Computed values

BiCuPdSe3 (P212121) by DFT (r2SCAN) -> volume 23.1 A^3/atom [experiment: volume = 22.66 Å³/atom (diffraction)]
tetragonal ScCu<sub>4</sub>Si<sub>2</sub> (P4<sub>2</sub>/mnm) by DFT (r2SCAN) -> volume 13.5 A^3/atom